Au3Pd (space group Pmm2, orthorhombic) / PET-MAD-S 1.6 (machine-learned potential) / energy of formation: -0.04 eV/atom; vs lab value: Au3Pd (alloy, Fm-3m): formation enthalpy = -32 kJ/mol (298 K, direct reaction calorimetry)
BaAuSn3 (space group I4mm, tetragonal) / WC / density of states within about 0.4 eV of the Fermi level: 0.301 states/eV per atom
Hf2WCu (space group P4/mmm, tetragonal) / LDA / volume: 16.7 Å³/atom
Ti3TaGa2C2 (space group P3m1, trigonal) / PET-MAD-S 1.6 (machine-learned potential) / energy of formation: -0.84 eV/atom